According to EAM (force field), Fe3Co10Pd (space group P3m1) has a GH of 52.98 GPa, a polycrystalline Young's modulus (Hill) of 144.0 GPa, a second-order elastic constant C11 of 234.3 GPa, a second-order elastic constant C12 of 157.1 GPa, a second-order elastic constant C13 of 109.7 GPa and a second-order elastic constant C33 of 313.4 GPa.
According to PET-OMat-S (machine-learned potential), rhombohedral Mg (space group R-3m) has a GH of 17.63 GPa, a polycrystalline Young's modulus (Hill) of 44.16 GPa, a second-order elastic constant C11 of 55.25 GPa, a second-order elastic constant C12 of 19.06 GPa, a second-order elastic constant C13 of 15.62 GPa and a second-order elastic constant C33 of 56.56 GPa. As measured, Mg (hcp, P63/mmc) has a shear modulus of 17 GPa and a Young's modulus of 45 GPa (298 K).
According to PET-OMat-S (machine-learned potential), hexagonal Nb2CrN3 (niobium chromium nitride) (space group P-6m2) has a GH of 157.3 GPa, a polycrystalline Young's modulus (Hill) of 395.6 GPa, a second-order elastic constant C11 of 490.9 GPa, a second-order elastic constant C12 of 139.2 GPa, a second-order elastic constant C13 of 129.4 GPa and a second-order elastic constant C33 of 690.1 GPa.
At the PET-OMat-S (machine-learned potential) level, trigonal B3N2P (space group P3m1) shows a GH of 178.8 GPa, a polycrystalline Young's modulus (Hill) of 431.5 GPa, a second-order elastic constant C11 of 420.8 GPa, a second-order elastic constant C12 of 128.0 GPa, a second-order elastic constant C13 of 125.2 GPa and a second-order elastic constant C33 of 648.9 GPa.
At the MACE-MPA-0 (machine-learned potential) level, monoclinic ordered Zr0.5Hf0.5H2 (space group C2/m) (remark: doubtful: it relaxed to a cell whose proportions differ from the given one's by over 8%) shows a GH of 41.75 GPa, a polycrystalline Young's modulus (Hill) of 115.6 GPa, a second-order elastic constant C11 of 232.8 GPa, a second-order elastic constant C12 of 137.0 GPa, a second-order elastic constant C13 of 125.6 GPa and a second-order elastic constant C33 of 259.2 GPa.
At the DFT (PBEsol) level, cubic Y3AlN4 (yttrium aluminum nitride) (space group Pm-3m) shows a GH of 128.2 GPa, a polycrystalline Young's modulus (Hill) of 308.9 GPa, a second-order elastic constant C11 of 345.5 GPa, a second-order elastic constant C12 of 88.47 GPa and a second-order elastic constant C44 of 128.0 GPa.
At the PET-OMat-S (machine-learned potential) level, face-centered cubic Cu shows a GH of 48.88 GPa, a polycrystalline Young's modulus (Hill) of 131.8 GPa, a Poisson's ratio (Voigt–Reuss–Hill average) of 0.349, an aggregate compressional wave velocity VP of 4.846 km/s, a S-wave velocity of the polycrystalline material of 2.336 km/s and a θD from the mean sound velocity of 343.6 K. In the lab, it shows a shear modulus of 48.3 GPa (293 K, isotropic aggregate), a Young's modulus of 124 GPa (wire), a Poisson's ratio of 0.34 (fcc, 298 K), a longitudinal speed of sound of 5 km/s (298 K), a transverse speed of sound of 2270 m/s (298 K, rolled) and a Debye temperature of 330 K (single crystal, from elastic constants, from literature single-crystal elastic constants).
According to PET-OMat-S (machine-learned potential), Ti3TaNb4Ru8 (space group P4mm) has a GH of 76.54 GPa, a polycrystalline Young's modulus (Hill) of 205.4 GPa, a second-order elastic constant C11 of 338.2 GPa, a second-order elastic constant C12 of 142.0 GPa, a second-order elastic constant C13 of 172.2 GPa and a second-order elastic constant C33 of 296.4 GPa.
At the PET-OMat-S (machine-learned potential) level, Ni2AgCu3 (space group Pm) shows a GH of 54.78 GPa, a polycrystalline Young's modulus (Hill) of 146.4 GPa, a Poisson's ratio (Voigt–Reuss–Hill average) of 0.337, an aggregate compressional wave velocity VP of 4.893 km/s, a S-wave velocity of the polycrystalline material of 2.429 km/s and a θD from the mean sound velocity of 350.7 K.
According to PET-MAD-S 1.6 (machine-learned potential), BeZnSeTe (space group P3m1) has a GH of 31.04 GPa, a polycrystalline Young's modulus (Hill) of 78.55 GPa, a second-order elastic constant C11 of 93.55 GPa, a second-order elastic constant C12 of 36.66 GPa, a second-order elastic constant C13 of 28.68 GPa and a second-order elastic constant C33 of 129.9 GPa.
At the MACE-MPA-0 (machine-learned potential) level, monoclinic InGaY2N4 (indium gallium yttrium nitride) (space group Pm) shows a GH of 37.92 GPa, a polycrystalline Young's modulus (Hill) of 101.0 GPa, a Poisson's ratio (Voigt–Reuss–Hill average) of 0.332, an aggregate compressional wave velocity VP of 5.308 km/s, a S-wave velocity of the polycrystalline material of 2.663 km/s and a θD from the mean sound velocity of 351.1 K.
According to PET-OMAD-S (machine-learned potential), Ga3AlP2Sb2 (space group Pmm2) has a GH of 34.12 GPa and a polycrystalline Young's modulus (Hill) of 86.54 GPa.
At the PET-OMat-S (machine-learned potential) level, monoclinic ordered AlP0.5As0.5 (space group Cm) shows a GH of 42.78 GPa, a polycrystalline Young's modulus (Hill) of 107.6 GPa, a Poisson's ratio (Voigt–Reuss–Hill average) of 0.258, an empirical Vickers hardness estimate of 6.460 GPa, an aggregate compressional wave velocity VP of 6.613 km/s and a S-wave velocity of the polycrystalline material of 3.779 km/s.
According to SevenNet-0 (machine-learned potential), trigonal ScGaAl2N4 (scandium gallium aluminum nitride) (space group P3m1) has a GH of 77.59 GPa, a polycrystalline Young's modulus (Hill) of 203.1 GPa, a second-order elastic constant C11 of 291.2 GPa, a second-order elastic constant C12 of 123.9 GPa, a second-order elastic constant C13 of 113.4 GPa and a second-order elastic constant C33 of 309.8 GPa.
At the PET-OMat-S (machine-learned potential) level, tetragonal Cu2CdPbTe4 (copper cadmium lead telluride) (space group I-42m) shows a GH of 13.29 GPa, a polycrystalline Young's modulus (Hill) of 36.03 GPa, a second-order elastic constant C11 of 53.17 GPa, a second-order elastic constant C12 of 35.19 GPa, a second-order elastic constant C13 of 36.41 GPa and a second-order elastic constant C33 of 52.82 GPa.
According to GFN1-xTB (tight binding), rhombohedral ordered Ge0.9Si0.1 (space group R3m) has a GH of 34.11 GPa, a polycrystalline Young's modulus (Hill) of 87.80 GPa, a second-order elastic constant C11 of 118.6 GPa, a second-order elastic constant C12 of 46.98 GPa, a second-order elastic constant C13 of 41.12 GPa and a second-order elastic constant C33 of 122.4 GPa.
According to PET-OMat-S (machine-learned potential), orthorhombic In3Ga2Sb3As2 (space group Imm2) has a GH of 23.41 GPa and a polycrystalline Young's modulus (Hill) of 59.54 GPa.
According to PET-OMAD-S (machine-learned potential), orthorhombic ZrTaSi2 (zirconium tantalum silicide) (space group Pmmm) has a GH of 54.05 GPa, a polycrystalline Young's modulus (Hill) of 145.2 GPa, a Poisson's ratio (Voigt–Reuss–Hill average) of 0.343, an aggregate compressional wave velocity VP of 5.228 km/s, a S-wave velocity of the polycrystalline material of 2.553 km/s and a θD from the mean sound velocity of 335.8 K.
At the MACE-MPA-0 (machine-learned potential) level, monoclinic Zr3Ti3MoN7 (zirconium titanium molybdenum nitride) (space group Cm) shows a GH of 107.6 GPa, a polycrystalline Young's modulus (Hill) of 282.3 GPa, a Poisson's ratio (Voigt–Reuss–Hill average) of 0.312, an aggregate compressional wave velocity VP of 7.691 km/s, a S-wave velocity of the polycrystalline material of 4.023 km/s and a θD from the mean sound velocity of 604.2 K.
According to GFN1-xTB (tight binding), rock salt AlP has a GH of 39.66 GPa, a polycrystalline Young's modulus (Hill) of 103.4 GPa, an energy difference ΔE with respect to the zincblende phase of 183.9 meV per atom, a Poisson's ratio (Voigt–Reuss–Hill average) of 0.303, an aggregate compressional wave velocity VP of 7.119 km/s and a S-wave velocity of the polycrystalline material of 3.783 km/s.
At the r2SCAN meta-GGA level, monoclinic ordered Sc0.75Ga0.25N (space group C2/m) shows a GH of 136.1 GPa, a polycrystalline Young's modulus (Hill) of 336.7 GPa, a Poisson's ratio (Voigt–Reuss–Hill average) of 0.237, an aggregate compressional wave velocity VP of 8.965 km/s and a S-wave velocity of the polycrystalline material of 5.262 km/s.
According to PET-OMAD-S (machine-learned potential), monoclinic TaNbW2Se8 (tantalum niobium tungsten selenide) (space group Pm) has a GH of 68.89 GPa, a polycrystalline Young's modulus (Hill) of 163.4 GPa, a Poisson's ratio (Voigt–Reuss–Hill average) of 0.186, an aggregate compressional wave velocity VP of 4.485 km/s, a S-wave velocity of the polycrystalline material of 2.785 km/s and a θD from the mean sound velocity of 337.7 K.
According to MACE-MPA-0 (machine-learned potential), orthorhombic SnHg2Se2Te (space group Immm) has a GH of 13.82 GPa, a polycrystalline Young's modulus (Hill) of 37.82 GPa, a Poisson's ratio (Voigt–Reuss–Hill average) of 0.368, an aggregate compressional wave velocity VP of 2.830 km/s, a S-wave velocity of the polycrystalline material of 1.294 km/s and a θD from the mean sound velocity of 144.7 K.
At the MACE-MPA-0+D3(BJ) (machine-learned potential) level, ScGa2AlO6 (space group R3) shows a GH of 92.05 GPa, a polycrystalline Young's modulus (Hill) of 239.3 GPa, a second-order elastic constant C11 of 360.3 GPa, a second-order elastic constant C12 of 165.6 GPa, a second-order elastic constant C13 of 117.7 GPa and a second-order elastic constant C33 of 291.2 GPa.
According to SevenNet-l3i5 (machine-learned potential), trigonal TiTaC (titanium tantalum carbide) (space group P3m1) (remark: doubtful: the cell is unstable against strain in DFT) has a GH of 76.40 GPa, a polycrystalline Young's modulus (Hill) of 199.4 GPa, a second-order elastic constant C11 of 299.4 GPa, a second-order elastic constant C12 of 100.3 GPa, a second-order elastic constant C13 of 108.1 GPa and a second-order elastic constant C33 of 301.8 GPa.
According to r2SCAN meta-GGA, trigonal Ga3P2Sb (space group P3m1) (cell parameters taken from In3P2Sb) has a GH of 28.57 GPa, a polycrystalline Young's modulus (Hill) of 57.14 GPa, a second-order elastic constant C11 of 56.68 GPa, a second-order elastic constant C12 of 3.66 GPa, a second-order elastic constant C13 of -3.22 GPa and a second-order elastic constant C33 of 63.61 GPa.
At the SevenNet-l3i5 (machine-learned potential) level, rhombohedral Mg3Zn2S3Se2 (space group R3m) shows a GH of 18.43 GPa, a polycrystalline Young's modulus (Hill) of 49.78 GPa, a second-order elastic constant C11 of 87.63 GPa, a second-order elastic constant C12 of 43.51 GPa, a second-order elastic constant C13 of 36.90 GPa and a second-order elastic constant C33 of 89.48 GPa.
According to PET-OMat-S (machine-learned potential), trigonal PtPd2NiSi2 (platinum palladium nickel silicide) (space group P3m1) has a GH of 49.35 GPa, a polycrystalline Young's modulus (Hill) of 133.7 GPa, a second-order elastic constant C11 of 262.9 GPa, a second-order elastic constant C12 of 152.6 GPa, a second-order elastic constant C13 of 129.9 GPa and a second-order elastic constant C33 of 140.8 GPa.
According to DFT (PBEsol), Pb3S2Se (space group P-3m1) has a GH of 31.99 GPa, a polycrystalline Young's modulus (Hill) of 81.01 GPa, a second-order elastic constant C11 of 98.40 GPa, a second-order elastic constant C12 of 29.60 GPa and a second-order elastic constant C13 of 45.08 GPa.
According to MACE-MPA-0 (machine-learned potential), trigonal AuInSe2 (gold indium selenide) (space group P3m1) has a GH of 4.34 GPa, a polycrystalline Young's modulus (Hill) of 12.41 GPa, a second-order elastic constant C11 of 65.42 GPa, a second-order elastic constant C12 of 51.43 GPa, a second-order elastic constant C13 of 11.57 GPa and a second-order elastic constant C33 of 27.61 GPa.
According to PET-OMat-S (machine-learned potential), monoclinic GeBiSbTe4 (space group C2/m) has a GH of 10.17 GPa, a polycrystalline Young's modulus (Hill) of 27.47 GPa, a Poisson's ratio (Voigt–Reuss–Hill average) of 0.351, an aggregate compressional wave velocity VP of 2.526 km/s, a S-wave velocity of the polycrystalline material of 1.211 km/s and a θD from the mean sound velocity of 128.7 K.
At the CHGNet 0.3.0 (machine-learned potential) level, cubic intermetallic Ni3Ga (space group Pm-3m) (cell parameters taken from Ni3Si) shows a GH of 51.73 GPa, a polycrystalline Young's modulus (Hill) of 145.4 GPa, a second-order elastic constant C11 of 292.6 GPa, a second-order elastic constant C12 of 238.8 GPa, a second-order elastic constant C44 of 79.94 GPa and a Poisson's ratio (Voigt–Reuss–Hill average) of 0.406. Experiment gives unstrained Ni3Ga (Pm-3m) a C11 of 191.1 GPa (rectangular parallelepiped resonance), a C12 of 123.2 GPa (rectangular parallelepiped resonance) and a C44 of 107.5 GPa (rectangular parallelepiped resonance).